| formula | symmetry | case | method | result | lab value |
|---|---|---|---|---|---|
| TiHfS4 | Pc, No. 7 | - | DFT-PBE | formation energy -1.27 eV/atom | - |
| beta-Hg(101) slab | - | thickness t = 12.5 Å | DFT (LDA) | density of states within about 0.2 eV of the Fermi level 0.234 states/eV per atom | - |
| Rb3CsH4 | Pm-3m, No. 221 | - | PBE+D3 | electron effective mass 0.49 m_e | - |
| BTaO4 | I41/amd | - | DFT-PBEsol | lattice constant a 6.227 Å; lattice constant c 5.486 Å | a = 6.213, c = 5.486 Å (diffraction) |